Compound	Space group	System	Method	Remark	Result	observed
GaYAg₂Se₄	I4̄	-	PBE0	-	calculated smallest direct gap 2.976 eV; Hill-averaged shear modulus GH 10.91 GPa; isotropic Young's modulus in the Voigt–Reuss–Hill (VRH) scheme 30.46 GPa; c11 55.82 GPa; c12 42.09 GPa; c13 44.94 GPa	-
InCd₂NaSe₃S	Cm	-	mTASK	-	calculated smallest direct gap 2.785 eV	-
10H-carborundum	P3m1	uniaxial strain ε = +0.5% along [0001]	HSE06	-	calculated smallest direct gap 4.148 eV	unstrained SiC (3C, F-43m): smallest direct gap = 5.8 eV (X5v-X1c critical point transition, assigned with band calculation, reflectivity)
zircon-type LuPO4	I41/amd	-	HSE03	-	calculated smallest direct gap 7.736 eV	band gap = 8.3 eV
Hg₂ZnMgS₄	I4̄2m	cell parameters taken from MgCdHg₂S₄	PBEsol	-	calculated smallest direct gap 0.654 eV	-
ordered W₀.₅Mo₀.₅S₂	P6̄m2	(0001) in-plane biaxial strain of +4.5%	LDA	doubtful: the gap is so narrow that the bands may be crossed or inverted	calculated smallest direct gap 1.072 eV	unstrained W0.5Mo0.5S2 (alloy, P63/mmc): smallest direct gap = 1.85 eV (photoluminescence)
zinc tantalate	Imm2	-	DD-PBE0	-	calculated smallest direct gap 4.800 eV	ZnTa2O6 (Pbcn): band gap = 4.36 eV
trigonal elemental selenium	-	-	HSE06+D3(BJ)	-	calculated smallest direct gap 1.685 eV	smallest direct gap = 1.95 eV (at an unstated temperature)
SnK₂H₆	Fm3̄m	-	LDA	-	calculated smallest direct gap 1.270 eV	-
IrLiS₂	R3̄m	-	TPSSh	-	calculated smallest direct gap 1.964 eV	-
OsCaO₄	I4₁/a	-	HSE06	-	calculated smallest direct gap 2.005 eV; max. atomic spin moment ms 0.858 μB	-
CaRbSbI₆	P312	(0001) in-plane biaxial strain of -0.75%	r2SCAN	-	calculated smallest direct gap 2.856 eV	-
LiBeAs	P4/nmm	+3% biaxial strain in the (100) plane	GW (G0W0 from PBE)	-	calculated smallest direct gap 1.724 eV	-
rock-salt strontium monoselenide	-	(001) plane strained biaxially by -3.6%, remaining dimensions unchanged	HSE06	-	calculated smallest direct gap 3.541 eV	unstrained SrSe (NaCl structure, Fm-3m): smallest direct gap = 4.47 eV (2 K, at X)
AlAgRb₂Br₆	Fm3̄m	cell parameters taken from Rb₂AgAlCl₆	mTASK	-	calculated smallest direct gap 2.705 eV	-
CuAuK₂S₂	C2/m	-	WC	-	calculated smallest direct gap 1.362 eV	-
SnHf₃O₈	P2	-	LDA	-	calculated smallest direct gap 3.608 eV	-
IrLiTe₂	P3̄m1	under +4.5% shear between [112̄0] and [11̄00]	HSE06	-	calculated smallest direct gap 0.971 eV; E_strain 7.723 meV per atom; shear stress σs 2.530 GPa	-
InAgZn₂Te₄	I4̄2m	-	HSE06	-	calculated smallest direct gap 1.452 eV	-
Pb2SeTe	R-3m	-	HSEsol	-	calculated smallest direct gap 0.797 eV	PbSe0.5Te0.5 (alloy, Fm-3m): band gap = 0.3 eV (300 K, optical gap)
Ag2InGaSe2Te2	C2	+2% biaxial strain in the (001) plane	DD-PBE0	-	calculated smallest direct gap 0.783 eV	-
AlCdRbBr₆	P312	-	HSE06	-	calculated smallest direct gap 4.506 eV	-
GaAuSSe	I2₁2₁2₁	-	r2SCAN+SOC	-	calculated smallest direct gap 0.511 eV	-
AlGa2PAs2	I-4m2	-	BLYP	-	calculated smallest direct gap 1.233 eV	-
Cu2CdSnTe4	I-42m	-	r2SCANh	-	calculated smallest direct gap 0.710 eV	-
Pb₂SnSiO₈	C2/m	cell parameters taken from SnGe₂SiO₈	M05-2X	-	calculated smallest direct gap 7.667 eV	-
SnSi₂Ge₃	I4̄m2	uniaxial strain ε = +1% along [001]	HSE06	-	calculated smallest direct gap 0.828 eV	-
Na6B2AsP3	R3	-	PBEsol	-	calculated smallest direct gap 1.943 eV	-
AgCsF₂	R3̄m	cell parameters taken from RbAgF₂	r2SCAN	-	calculated smallest direct gap 4.221 eV	-
LiAuRb₂Se₂	C2/m	-	GW (G0W0 from HSE06)	-	calculated smallest direct gap 3.834 eV	-
ordered GaTe₀.₇₅Se₀.₂₅	P3m1	under +0.75% shear between [0001] and [112̄0]	r2SCAN+D3(BJ)	-	calculated smallest direct gap 0.754 eV	-
AgMgAsO₄	Cmcm	-	MN12-SX	-	calculated smallest direct gap 3.628 eV	-